Computed values

Formula, Symmetry, Case, Functional, Remark, Result, expt.
rhombohedral PtZnBa3O6, No. 167, -, DFT (r2SCAN), -, average on-site force constant of Ba 114 N/m; average on-site force constant of Zn 93 N/m; average on-site force constant of Pt 652 N/m; average on-site force constant of O 151 N/m, -
chalcopyrite GaSb0.5As0.5, -, -, DFT (r2SCAN), -, dE_g/dT at room temperature -0.38 meV/K; energy gap shift due to zero-point motion -56 meV; total bandgap shift (zero-point + thermal) at room temperature -135 meV; change in band gap from 0 to 300 K -79 meV; average electronic dielectric constant 13.50, -
monoclinic Zn3TeS2, No. 9, holes, HSE06 + spin-orbit coupling, -, maximum power factor divided by relaxation time at room temperature with a Seebeck coefficient magnitude of at least 100 μV/K 6.5 ×10¹⁰ W/(m K² s), -
3R-molybdenum sulfoselenide, -, -, r2SCAN+rVV10 and r2SCAN, -, electron–LO-phonon coupling constant αe 0.024; e⁻ polaron binding energy 0.81 meV; electron effective mass including polaronic renormalisation 0.64 m₀; hole Fröhlich coupling constant 0.027; binding energy of the hole polaron 0.93 meV; polaron effective mass mp* (holes) 0.83 m₀, -
cubic Ga4Ir4Sr3, No. 217, -, DFT (r2SCAN), -, phonon energy at which the cumulative resistivity at 77 K reaches 50% of its total 11 meV, -
monoclinic Ba3Se2S, No. 15, -, r2SCAN+rVV10, without LO-TO splitting, highest phonon wavenumber at q = 0 (without LO–TO splitting) 189 cm-1, -
monoclinic yttrium sesquioxide, -, holes, r2SCAN + spin-orbit coupling, -, thermopower S with 1e+18 carriers/cm³ at 900 K 858 μV K⁻¹; thermopower S with 1e+19 carriers/cm³ at 900 K 660 μV K⁻¹; thermopower S with 1e+20 carriers/cm³ at 900 K 462 μV K⁻¹; thermopower S with 1e+21 carriers/cm³ at 900 K 266 μV K⁻¹, -
K2CaThSe4, P2/m, at 300 K, r2SCAN+rVV10, -, 100 × F_cubic/F_harmonic at classical thermal displacements 20; % of heat-carrying phonon scattering from 4ph processes 9; 100 × κC/(κP + κC) 4, -
monoclinic YScO4, No. 8, -, DFT (r2SCAN), -, "barrier height for polarisation switching, upper bound 173 meV per atom; upper bound on the polar well depth 89.5 meV per atom; excess energy of the non-polar reference phase over the polar crystal 89.5 meV per atom", -
sulvanite-type copper tantalum telluride, -, temperature: 300 K, r2SCAN+rVV10, -, 100 × F_cubic/F_harmonic at classical thermal displacements 19; % of heat-carrying phonon scattering from 4ph processes 8; 100 × κC/(κP + κC) 1, -
rhombohedral PtZnO3, No. 148, -, DFT (r2SCAN), -, square root of the per-axis mean-square displacement (MSD) of Zn at 298 K 0.084 angstrom; square root of the per-axis mean-square displacement (MSD) of Pt at 298 K 0.060 angstrom; square root of the per-axis mean-square displacement (MSD) of O at 298 K 0.079 angstrom, -
ilmenite CdTiO3, R-3, -, DFT (r2SCAN), without LO-TO splitting, highest phonon wavenumber at q = 0 (without LO–TO splitting) 693 cm-1, "highest zone-centre phonon 694 cm⁻¹ (powder, Raman spectroscopy)"
AgCd2GaS4, Pmn21, -, DFT (r2SCAN), -, elastic stiffness C44 15.6 GPa; elastic stiffness C55 16.5 GPa; elastic stiffness C66 17.6 GPa, -
cubic hafnium(IV) oxide, -, electrons, r2SCAN + spin-orbit coupling, -, thermopower S with 1e+18 carriers/cm³ at 900 K -755 μV K⁻¹; thermopower S with 1e+19 carriers/cm³ at 900 K -557 μV K⁻¹; thermopower S with 1e+20 carriers/cm³ at 900 K -361 μV K⁻¹; thermopower S with 1e+21 carriers/cm³ at 900 K -184 μV K⁻¹, -
orthorhombic NiTaTe5, No. 63, -, HSE06 + spin-orbit coupling, -, intrinsic c-axis thermopower at room temperature -9 μV K⁻¹; intrinsic c-axis thermopower at 600 K -20 μV K⁻¹; intrinsic c-axis thermopower at 900 K -32 μV K⁻¹, -
SrCoOSe, P63mc, at 600 K, DFT (r2SCAN), -, 100 × F_cubic/F_harmonic at classical thermal displacements 30; % of heat-carrying phonon scattering from 4ph processes 20; 100 × κC/(κP + κC) 3, -
RbPbPS4, P212121, electrons, r2SCAN + spin-orbit coupling, -, (S²σ/τ)_max at room temperature 7.0 ×10¹⁰ W/(m K² s); (S²σ/τ)_max at T = 600 K 15 ×10¹⁰ W/(m K² s); (S²σ/τ)_max at T = 900 K 22 ×10¹⁰ W/(m K² s), -
monoclinic KCoPO4·H2O, No. 7, -, r2SCAN+U, -, root mean square displacement (RMSD) of O along the crystallographic a axis at 298 K 0.103 angstrom; rms displacement of O along the b axis at 298 K 0.114 angstrom; square root of the c-axis mean-square displacement (MSD) of O at 298 K 0.107 angstrom, -
monoclinic strontium molybdate(VI), No. 14, -, DFT (r2SCAN), -, root mean square displacement (RMSD) of O along the crystallographic a axis at 298 K 0.137 angstrom; rms displacement of O along the b axis at 298 K 0.133 angstrom; square root of the c-axis mean-square displacement (MSD) of O at 298 K 0.133 angstrom, -
monoclinic IrMgSm2O6, No. 14, -, PBEsol+U, without LO-TO splitting, highest phonon wavenumber at q = 0 (without LO–TO splitting) 685 cm-1, -
tetragonal CdBaPF, No. 129, -, DFT (r2SCAN), -, average on-site force constant of Ba 86 N/m; average on-site force constant of Cd 77 N/m; average on-site force constant of P 92 N/m; average on-site force constant of F 58 N/m, -
BaCa2Ge3O9, P-1, -, DFT (r2SCAN), -, electron–LO-phonon coupling constant αe 2.72; e⁻ polaron binding energy 133 meV; electron effective mass including polaronic renormalisation 0.77 m₀; hole Fröhlich coupling constant 12.4; mean energy of the longitudinal polar phonons 47 meV, -
wurtz-stannite HgCu2SiS4, -, -, DFT (r2SCAN), -, εs 12, -
hexagonal Ga3Zr5O, No. 193, -, DFT (r2SCAN), -, phonon energy at which the cumulative resistivity at 77 K reaches 50% of its total 9.7 meV, -